{"formula": "cubic PbPd2Li", "sg": "No. 225", "xc": "rSCAN", "mean atomic volume [Å^3/atom]": 16.7, "lab value": "volume 16.26 Å³/atom (diffraction)"}
{"formula": "cubic carbon (C)", "sg": "No. 227", "case": "at 4 GPa", "xc": "DFT-LDA", "me* [m_0]": 0.40, "lab value": "C (diamond, Fd-3m) at ambient pressure: electron mass 0.386 m_e (single crystal, conductivity, time-resolved cyclotron resonance)"}
{"formula": "monoclinic Ni3CoHf6Si6", "sg": "No. 8", "case": "-0.75% biaxial strain in the (001) plane", "xc": "DFT (PBEsol)", "mean atomic volume [Å^3/atom]": 14.7}
{"formula": "WTe2", "case": "sheet, -1% biaxial strain in its plane", "xc": "DFT (PBEsol)", "mean distance to the closest neighbouring atom [Å]": 2.703, "geometric thickness (center to center of the outermost atoms) [Å]": 3.651, "shortest Te–X distance (X in the first shell) [Å]": 2.703, "maximum distance from Te to its first-shell neighbors [Å]": 2.703}
{"formula": "scheelite-type strontium molybdate", "sg": "No. 88", "case": "+4.5% shear strain between [001] and [110]", "xc": "r²SCAN+rVV10", "calculated minimum direct band gap [eV]": 4.133}
{"formula": "GaAl5P5N", "sg": "Cm", "xc": "PET-OMat-S (machine-learned potential)", "E_form [eV atom⁻¹]": -0.58}
{"formula": "orthorhombic IrRu3", "sg": "No. 25", "xc": "DFT-LDA", "density of electronic states g(E) within roughly 0.2 eV on either side of the Fermi level [states/eV per atom]": 0.856}
{"formula": "rock-salt yttrium monosulfide", "sg": "No. 225", "case": "at 1 GPa", "xc": "DFT (PBEsol)", "mean atomic volume [Å^3/atom]": 20.1, "lab value": "YS (Fm-3m) at ambient pressure: volume 20.65 Å³/atom (diffraction)"}
{"formula": "rhombohedral Sc2AlTiO6", "sg": "No. 155", "xc": "DFT (PBE)", "directional harmonic mean hole mass ⟨1/mh*⟩⁻¹ [m_0]": 3.967, "largest local magnetic moment (spin contribution) [μ_B]": 0.732}
{"formula": "GdN", "sg": "Fm-3m", "xc": "DFT (PBEsol)", "density of electronic states g(E) within roughly 0.2 eV on either side of the Fermi level [states/eV per atom]": 0.059, "spin polarization P close to the Fermi level [%]": 72.40, "largest local magnetic moment (spin contribution) [μ_B]": 6.810, "lab value": "GdN (Fm-3m): ordered moment 7 μB (film, 79.4 nm, for Gd, SQUID saturation magnetisation)"}
{"formula": "CuAu-I ordered InGaAs2", "sg": "P-4m2", "case": "+1.6% biaxial strain in the (001) plane", "xc": "HSE06 hybrid DFT", "calculated minimum direct band gap [eV]": 0.587, "lab value": "unstrained Ga0.5In0.5As (alloy, F-43m): band gap 0.81 eV"}
{"formula": "trigonal Cu2Co", "sg": "No. 164", "xc": "r2SCAN meta-GGA", "remark": "doubtful: it includes the strain energy of another functional's geometry", "E_form [eV atom⁻¹]": 0.09}
{"formula": "rhombohedral MnW3", "sg": "No. 166", "case": "on the lattice of W3Re", "xc": "vdW-DF-C09", "density of electronic states g(E) within roughly 0.2 eV on either side of the Fermi level [states/eV per atom]": 0.841, "average Fermi velocity [10⁵ m/s]": 4.226, "spin polarization P close to the Fermi level [%]": 43.58, "largest local magnetic moment (spin contribution) [μ_B]": 1.654}
{"formula": "rhombohedral ordered PtGe0.25Si0.75", "sg": "No. 160", "xc": "MACE-MPA-0 (machine-learned potential)", "wavenumber of the lowest-lying optical phonon at the Brillouin zone centre (negative if imaginary) [cm⁻¹]": -66.61}
{"formula": "Na2PtH6", "sg": "Fm-3m", "case": "+3% biaxial strain in the (001) plane", "xc": "DFT (PBEsol)", "E(ε) − E(0) [meV/atom]": 2.471, "mean in-plane stress (negative in compression) [GPa]": 1.370}
{"formula": "monoclinic Sb2FeAlO6", "sg": "No. 12", "xc": "DFT (PBEsol)", "lattice parameter along the a axis [Å]": 5.596, "b lattice parameter [Å]": 5.256, "length of lattice vector c [Å]": 7.483, "density [g/cm³]": 6.373, "mean distance to the closest neighbouring atom [Å]": 1.923, "lattice parameter β (conventional cell) [°]": 90.13}
{"formula": "InOH", "sg": "Fddd", "xc": "DFT (PBE)", "lattice parameter along the a axis [Å]": 7.534, "b lattice parameter [Å]": 7.801, "length of lattice vector c [Å]": 10.07, "density [g/cm³]": 5.915, "mean distance to the closest neighbouring atom [Å]": 2.051}
{"formula": "3C-silver", "xc": "EAM (force field)", "arithmetic mean of the Voigt and Reuss shear moduli [GPa]": 29.86, "polycrystalline Young's modulus (Hill) [GPa]": 81.77, "elastic constant C11 [GPa]": 124.8, "elastic constant C12 [GPa]": 93.83, "elastic constant C44 [GPa]": 46.28, "Poisson's ratio (Voigt–Reuss–Hill average)": 0.369, "lab value": "shear modulus 30.3 GPa (fcc), Young's modulus 76 GPa (fcc, 293 K), C11 124 GPa (fcc, 298 K), C12 91.5 GPa (single crystal, 293 K, ultrasonic), C44 46.1 GPa (fcc, 298 K), Poisson's ratio 0.37 (fcc, 298 K)"}
{"formula": "cubic MnNaH3", "sg": "No. 221", "case": "+1.5% biaxial strain in the (111) plane", "xc": "HSE06 hybrid DFT", "remark": "not the ground state", "total magnetic moment per atom [μB per atom]": 0.00}
{"formula": "CdY2S4 thiospinel", "case": "+0.5% biaxial strain in the (001) plane", "xc": "DFT-LDA", "calculated minimum direct band gap [eV]": 0.767}
{"formula": "orthorhombic ordered Mg0.375Zn0.625O", "sg": "No. 38", "xc": "DFT-LDA", "lattice parameter along the a axis [Å]": 3.200, "b lattice parameter [Å]": 12.76, "length of lattice vector c [Å]": 8.977, "density [g/cm³]": 4.782, "mean distance to the closest neighbouring atom [Å]": 1.948}
{"formula": "trigonal NbTaC", "sg": "No. 156", "xc": "DFT-LDA", "remark": "doubtful: the k-mesh, or the interpolation on it, may be too coarse", "density of electronic states g(E) within roughly 0.2 eV on either side of the Fermi level [states/eV per atom]": 0.298}
{"formula": "Ga4Te3Se", "sg": "P3m1", "case": "+1% uniaxial strain along [0001]", "xc": "HSE06@PBE", "calculated minimum direct band gap [eV]": 0.970}
{"formula": "gray tin (tin)", "case": "+1.5% biaxial strain in the (001) plane", "xc": "r2SCAN meta-GGA", "density [g/cm³]": 5.481, "mean distance to the closest neighbouring atom [Å]": 2.859, "shortest Sn–X distance (X in the first shell) [Å]": 2.859, "maximum distance from Sn to its first-shell neighbors [Å]": 2.859, "(001) out-of-plane strain [%]": -1.418, "lab value": "unstrained Sn (α (gray tin, diamond cubic), Fd-3m): density 5.77 g/cm³"}
{"formula": "orthorhombic BiPbO2Cl", "sg": "No. 63", "case": "-1% biaxial strain in the (100) plane", "xc": "DFT (PBE)", "E(ε) − E(0) [meV/atom]": 1.335, "mean in-plane stress (negative in compression) [GPa]": -1.053}
{"formula": "trigonal WSeTe", "sg": "No. 164", "xc": "r²SCAN+D3(BJ)", "E_form [eV atom⁻¹]": -0.32}
{"formula": "cubic Sn2Au", "sg": "No. 225", "xc": "SevenNet-0 (machine-learned potential)", "remark": "without LO-TO splitting", "highest Γ-point phonon frequency [cm⁻¹]": 82}
{"formula": "tetragonal AlScBi2O6", "sg": "No. 123", "case": "at 6 GPa", "xc": "DFT (PBE)", "remark": "doubtful", "directional harmonic mean hole mass ⟨1/mh*⟩⁻¹ [m_0]": 1.424}
{"formula": "HfTiSe6", "case": "sheet", "xc": "DFT (PBE)", "calculated band gap [eV]": 0.00}
{"formula": "trigonal Al2GaAs3", "sg": "No. 156", "case": "+0.5% biaxial strain in the (0001) plane", "xc": "revPBE+D3(BJ)", "mean atomic volume [Å^3/atom]": 22.6}
{"formula": "HfTiO4", "sg": "P-4m2", "xc": "SevenNet-l3i5 (machine-learned potential)", "mean atomic volume [Å^3/atom]": 10.7}
{"formula": "rhombohedral Cu4CdS5", "sg": "No. 160", "xc": "PET-MAD-S 1.6 (machine-learned potential)", "remark": "without LO-TO splitting", "highest Γ-point phonon frequency [cm⁻¹]": 330}